PET-OMAD-S (machine-learned potential) predicts that CaH2 [Fm-3m] has a mean atomic volume of 12.7 Å³ per atom. Measurements on CaH2 (Pnma) find a volume of 12.23 Å³/atom (293 K, diffraction).
PBEsol predicts that PbFCl-type lanthanum fluorosulfide (-1.5% biaxial strain in the (001) plane) has a mean atomic volume of 18.1 Å³ per atom. Experiment gives unstrained LaSF (P4/nmm) a volume of 18.96 Å³/atom (diffraction).
PBEsol gives PbCdSe₂ (lead cadmium selenide) [R-3m] a mean atomic volume of 25.3 Å³ per atom.
r2SCAN gives Mo₂TaC₂N [P-3m1] a mean atomic volume of 10.6 Å³ per atom.
PET-OMat-S+D3(BJ) (machine-learned potential) gives cubic BaF2 [Fm-3m] (-1.2% uniaxial strain along [001]) a mean atomic volume of 20.2 Å³ per atom. When unstrained BaF2 (Fm-3m) is measured, the volume is 19.86 Å³/atom (diffraction).
r2SCAN gives indium monotelluride-II (at 1.5 GPa) a mean atomic volume of 29.3 Å³ per atom. Measurements on InTe (Fm-3m) at ambient pressure find a volume of 29.22 Å³/atom (diffraction).
PET-MAD-S 1.6+D3(BJ) (machine-learned potential) predicts that HfZrSi₂O₈ [I-4m2] has a mean atomic volume of 10.8 Å³ per atom.
PET-MAD-S 1.6+D3(BJ) (machine-learned potential) gives AlBNP [R3m] a mean atomic volume of 11.3 Å³ per atom.
revPBE gives hcp Mg [P63/mmc] a mean atomic volume of 23.4 Å³ per atom. In experiments on Mg (P63/mmc), the volume is 23.24 Å³/atom (diffraction).
r2SCAN gives Mg2Ni3B [R-3m] a mean atomic volume of 11.5 Å³ per atom.
PET-OMAD-S (machine-learned potential) predicts that wurtzite boron phosphide [P6₃mc] (+1% biaxial strain in the (0001) plane) has a mean atomic volume of 11.8 Å³ per atom. Experimentally, unstrained BP (F-43m) has a volume of 11.68 Å³/atom (diffraction).
PET-OMAD-S (machine-learned potential) predicts that the Cu-Sn compound Cu₃Sn [Pm-3m] has a mean atomic volume of 13.8 Å³ per atom. As measured, Cu3Sn (Cmcm) has a volume of 14.29 Å³/atom (293 K, diffraction).
PBEsol gives LaYCu₂O₄ (lanthanum yttrium copper oxide) [P2/m] (remark: doubtful: it relaxed to a cell whose proportions differ from the given one's by over 8%) a mean atomic volume of 16.4 Å³ per atom.
PBE gives Sc₂AlC₂ (scandium aluminum carbide) [I4/mmm] a mean atomic volume of 13.8 Å³ per atom.
Stillinger-Weber (force field) gives zinc telluride (ZnTe) [F-43m] (-1% biaxial strain in the (001) plane) a mean atomic volume of 28.1 Å³ per atom. In experiments on unstrained ZnTe (F-43m), the volume is 28.22 Å³/atom (diffraction).
PET-MAD-S 1.6 (machine-learned potential) gives KMgP (potassium magnesium phosphide) [P4/nmm] a mean atomic volume of 25.0 Å³ per atom.